First-principles data

When a 2D sheet of Ti3SSe5 is calculated with HSEsol, the theoretical electronic band gap is 1.48 eV.

When CdI2-type FeBr2 is calculated with LDA, the theoretical electronic band gap is 0.00 eV.

We ran HSE06@PBE on 2H-WS2 (P63/mmc) and found that its theoretical electronic band gap is 1.46 eV. Measurements on it find a band gap of 1.4 eV (indirect, bulk).

We ran r2SCAN on Mg2TiGeO6 (R3) and found that its theoretical electronic band gap is 3.77 eV.

When spinel ZnIn2O4 is calculated with HSE06@PBE, the theoretical electronic band gap is 2.86 eV.

When the (100) surface of TiPdSi2 (Pmn2_1) (film 9.8 angstroms in thickness) is calculated with PBEsol, the theoretical electronic band gap is 0.00 eV.

We ran PBEsol on the (001) surface of orthorhombic InS (Pnnm) (7.9 Å film) and found that its theoretical electronic band gap is 1.25 eV. In experiments on bulk InS (Pnnm), the band gap is 1.9 eV (single crystal, 300 K, optical measurements).

We ran HSE06@PBE on a sheet of BiBr3 (C2/m) (1 layer) and found that its theoretical electronic band gap is 3.78 eV.

We ran PBE on ScAsSe2Te (R3m) and found that its theoretical electronic band gap is 0.34 eV.

We ran PBEsol+D3 on the (010) surface of ordered Mg0.25Cd0.75S0.5Se0.5 (Cm) (film 6.3 angstroms in thickness) and found that its theoretical electronic band gap is 1.93 eV.

We ran PBE+D4 on Bi2O2Se (I4/mmm) and found that its theoretical electronic band gap is 0.50 eV.

We ran PBE on the (010) surface of ordered Sn0.5Si0.5O2 (Cmmm) (film 13.0 angstroms in thickness) and found that its theoretical electronic band gap is 1.43 eV.

We ran rev-vdW-DF2 on a 2D sheet of Sc2SeTe2 (R-3m) (1L) and found that its theoretical electronic band gap is 0.27 eV.

When the (110) surface of orthorhombic tridymite (SiO2) (C222_1) (film 13.0 angstroms in thickness) is calculated with HSE06@PBE, the theoretical electronic band gap is 3.68 eV. When bulk SiO2 (phase not stated) is measured, the band gap is 9.0 eV (300 K).

When the (110) surface of Ga2AlSb3 (C222_1) (film 5.8 angstroms in thickness) is calculated with r2SCAN+D3(BJ)-ATM, the theoretical electronic band gap is 0.43 eV.

When the (11-20) surface of BaMgC2O6 (R-3m) (film 10.1 angstroms in thickness) is calculated with PBE0@PBE, the theoretical electronic band gap is 6.72 eV.